Computed values

r2SCAN+U predicts that FePdPtTiO6 (Cccm, no. 66) has a G-modulus of 62 GPa and a Young's modulus (Y) of 168 GPa.
DFT-HSE06 gives Lu3VO7 (C2/m, no. 12) a computed energy band gap of 4.60 eV.
r2SCAN+U, Reuss's bound at 300 K predicts that delafossite copper scandium oxide (R-3m, no. 166) has a Reuss-averaged bulk modulus at room temperature from r2SCAN with a Hubbard U correction of 137.9 GPa.
DFT-r2SCAN predicts that the (0001) surface of CdI (R-3m) has a valence band maximum below the vacuum level of 5.99 eV.
HSE06+D3 predicts that ScSbTe3 (Pnma, no. 62) has a heat of formation of -0.76 eV per atom.
DFT-r2SCAN predicts that the (551) surface of Cs2SnH6 (Fm-3m) has a surface energy per unit area of 0.13 J m⁻².
DFT-r2SCAN predicts that LuBeCrO4 (Pnma, no. 62) has a density of 6.75 g/cm^3, a decomposition energy (negative if stable) of 16 meV atom⁻¹ and a crystal binding energy relative to isolated atoms of 6.39 eV per atom.
In the lab, WOF4 (C2/m) shows a volume of 14.86 Å³/atom (diffraction). r2SCAN+U+rVV10 predicts that WOF4 (I4/m) has a volume per atom of 16.4 Å^3/atom.
When Bi2O2(TeO3) (Aem2) is measured, the volume is 16.48 Å³/atom (diffraction). r2SCAN+rVV10 predicts that Bi2O2(TeO3) (C2/c, no. 15) has a volume per atom of 16.2 Å^3/atom.
r2SCAN+rVV10 predicts that BaPtF4 (I4/mcm, no. 140) has a heat of formation of -2.73 eV per atom.
r2SCAN+rVV10, from the Fermi surface gives ZrTa2S6 (C2/m, no. 12) a mean plasma frequency of 3.66 eV.
r2SCAN, for the best-conducting or the mean polarisation gives Cu21OTe16 (Pm, no. 6) (wavelength: 633, thickness: 10) a lowest plasmon energy ħω_p (highest-conductivity or averaged polarization) of 1.94 eV.
In the lab, AlAs (cubic, F-43m) shows a formation enthalpy of -116.3 kJ/mol (298 K). r2SCAN+rVV10 predicts that AlAs (Pbam) has a heat of formation of -0.56 eV per atom.
Boltzmann equation in PET-MAD, on a structure that the potential relaxed and DFT didn't predicts that Li3Sc3Mg2Pb4 (P-43m, no. 215) (temperature: 300, grain: 50) has a relative weight of the Wigner coherence term in κ_lat at room temperature (BTE with an ML interatomic potential) of 1.71 %, a four-phonon scattering fraction for heat-carrying phonons at room temperature (BTE, MLIP) of 18.0 %, a Λ_50 at room temperature (phonon BTE, MLIP) of 204.5 nm, a lattice thermal conductivity along the a axis at room temperature from the Boltzmann transport equation with a machine learning interatomic potential of 6.61 W/mK, a κ_L along b at room temperature (BTE, MLIP) of 6.61 W/mK and a c-axis κ_lat at room temperature from Boltzmann transport with a machine-learned force field of 6.61 W/mK.
DFT-r2SCAN gives Ti3Po2O10 (P1) a volume per atom of 12.3 Å^3/atom.
TASK gives calcium peroxide (Pa-3, no. 205) a computed smallest vertical gap minus fundamental gap at the TASK level of 0.00 eV.
Boltzmann equation in PET-OMat, on a structure that the potential relaxed and DFT didn't predicts that AlTiSiO5 (Pnma) (temperature: 300) (remark: without scattering by spins) has a κ_L along b at room temperature (BTE, MLIP) of 6.73 W/mK and a c-axis κ_lat at room temperature from Boltzmann transport with a machine-learned force field of 8.72 W/mK.
r2SCAN+U predicts that Mg2NiO3 (P6_3/mmc, no. 194) has a heat of formation of -2.43 eV per atom.
DFT-r2SCAN gives NaCu2Ga8 (I4/mmm, no. 139) a bulk modulus B_0 of 70 GPa.
HSE06+D3 gives CdGa2SnP4 (Pc, no. 7) a volume per atom of 21.9 Å^3/atom.
r2SCAN, Reuss's bound at 300 K gives CoBO3 (R-3c, no. 167) a r2SCAN Reuss-averaged bulk modulus at room temperature of 224.6 GPa.
a model fitted to full electron-phonon transport (PBEsol, on bands fitted to HSE06's) gives lithium metaarsenate (R3c, no. 161) (carriers: electrons) an n-type PF_max (averaged over directions, model fitted to full electron-phonon matrix elements) of 5.0 μW/(cm K²).
DFT-r2SCAN predicts that Ta7B8S8 (P3m1) has a volume per atom of 14.7 Å^3/atom.
DFT-r2SCAN gives the (110) surface of TiNiZn2 (F-43m, no. 216) (spin-restricted) an E_vac − E_F of 4.37 eV.